Calculated properties

| crystal | symmetry | case | theory | remark | result | measured |
|---|---|---|---|---|---|---|
| Cs2KRbSe2 | P-4m2 | - | HISS | - | ω_max(Γ) of the simulation cell 109.8 cm-1 | - |
| Lu4Al3N7 | R3m | - | DFT (r2SCAN) | - | incompressibility 210 GPa | - |
| tetragonal strontium silver gallium germanide (SrAg₂GaGe) | I4mm | - | hybrid DFT (HSE06) | - | C33 97.97 GPa; C44 32.81 GPa; polycrystalline Poisson's ratio ν (Hill average) 0.291; aggregate compressional wave velocity VP 3.839 km s⁻¹; transverse wave speed cT in a polycrystalline solid 2.083 km s⁻¹; θD from elastic constants 247.0 K | - |
| orthorhombic calcium lead hafnium oxide (CaPbHf₂O₆) | Imm2 | - | DFT (r2SCAN) | - | cell volume per atom 13.4 Å³/atom | - |
| orthorhombic Zr₄RuCu intermetallic | Cmmm | under biaxial strain of -1% in the (100) plane | PBEsol+DMFT | - | largest long-lived d-shell local moment in the paramagnetic state 0.064 μB; highest instantaneous on-site magnetic moment of the d electrons 1.476 μB; mass enhancement factor 1.026 | - |
| tetragonal Nb₃WMo₄ intermetallic | P4/mmm | - | DFT (r2SCAN) | - | average DOS within approximately ±0.2 eV of the Fermi level 0.520 states/eV per atom | - |
| tetragonal TiNb₂Mo₃ intermetallic | P4/mmm | - | PET-OMAD-S (machine-learned potential) | - | shear modulus (VRH average) 39.24 GPa; Hill-averaged Young's modulus 110.0 GPa; C11 278.7 GPa; C12 139.2 GPa; C13 138.0 GPa; C33 277.0 GPa | - |
| hexagonal MnGa₂Sn₆ intermetallic | P6̄2m | - | DFT (PBEsol) | not the ground state | enthalpy of formation 0.04 eV atom⁻¹ | - |
| AgY2Sc | P4/mmm | on the lattice of MgY2Sc | DFT (LDA) | - | average DOS within approximately ±0.2 eV of the Fermi level 1.699 states/eV per atom; Fermi-surface average of vF 1.948 10⁵ m/s | - |
| beta-tungsten | - | [110] axis strained uniaxially by -0.5% | r2SCAN+SOC | - | average DOS within approximately ±0.2 eV of the Fermi level 0.332 states/eV per atom; strain-induced change in total energy 0.417 meV atom⁻¹; applied uniaxial stress (σ > 0 for tension) -1.664 GPa | - |
| orthorhombic SbSeCl | Cmc2₁ | - | PBEsol+D3(BJ) | - | calculated band-gap energy 0.84 eV | - |
| 9R-barium ruthenate | - | - | PET-MAD-S 1.6 (machine-learned potential) | without LO-TO splitting | highest Γ-point phonon frequency 619 cm-1 | highest zone-centre phonon = 625 cm⁻¹ (9-layer polytype, single crystal, 300 K, Raman scattering) |
| orthorhombic La₂Au₂Zn₄InGa | C222 | - | optB86b-vdW | doubtful: it includes the strain energy of another functional's geometry | mixing enthalpy with respect to I4̄m2 LaAuZn₂In and I4̄m2 LaAuZn₂Ga -0.010 meV atom⁻¹ | - |
| orthorhombic K₂AuBr₂Cl₂ | Cmmm | under biaxial strain of -1.5% in the (001) plane | hybrid DFT (HSE06) | - | calculated band-gap energy 0.00 eV | - |
| tetragonal FeNiCu₂ intermetallic | P4mm | - | DFT (PBEsol) | - | calculated band-gap energy 0.00 eV | - |
| SnGeO4 | I-4m2 | at 15 GPa | hybrid DFT (HSE06) | - | calculated band-gap energy 3.88 eV | - |
| trigonal zinc cadmium mercury telluride (Zn₃Cd₂HgTe₆) | P3m1 | - | DFT (PBEsol) | without LO-TO splitting | highest Γ-point phonon frequency 191 cm-1 | - |
| tetragonal BaSr₅Mg₂Ag₄ intermetallic | I4/mmm | - | SevenNet-l3i5 (machine-learned potential) | - | min. optical phonon freq. at Γ (imag. as negative) 34.93 cm-1 | - |
| tetragonal Cd₂ZnSeTe₂ | I4̄m2 | - | Stillinger-Weber (force field) | - | C44 25.21 GPa; polycrystalline Poisson's ratio ν (Hill average) 0.299; aggregate compressional wave velocity VP 3.695 km s⁻¹; transverse wave speed cT in a polycrystalline solid 1.977 km s⁻¹; θD from elastic constants 211.8 K | - |
| rhombohedral gallium aluminum nitride (Ga₂Al₃N₅) | R3m | - | PET-OMAD-S (machine-learned potential) | - | min. optical phonon freq. at Γ (imag. as negative) 93.85 cm-1; κl,avg (300 K) 118.5 W/m·K; phonon thermal conductivity perpendicular to the c-axis at 300 K 143.6 W/m·K; isotropic average of the lattice thermal conductivity tensor at 300 K in the absence of isotopic disorder 126.0 W/m·K | - |
| CaF2-type cobalt disilicide | - | [111] axis strained uniaxially by -3% | DFT (LDA) | - | cell volume per atom 12.1 Å³/atom | unstrained CoSi2 (Fm-3m): volume = 12.87 Å³/atom (diffraction) |
| tetragonal yttrium lutetium aluminum oxide (Y₂LuAlO) | P4/mmm | - | hybrid DFT (HSE06) | - | min. optical phonon freq. at Γ (imag. as negative) 119.2 cm-1 | - |
| wurtzite-derived Mg₂SbN₃ | Cmc2₁ | - | AM05 | - | enthalpy of formation -0.44 eV atom⁻¹ | - |
| rhombohedral Al₄NAs₂P | R3m | - | GFN1-xTB (tight binding) | - | min. optical phonon freq. at Γ (imag. as negative) 40.87 cm-1 | - |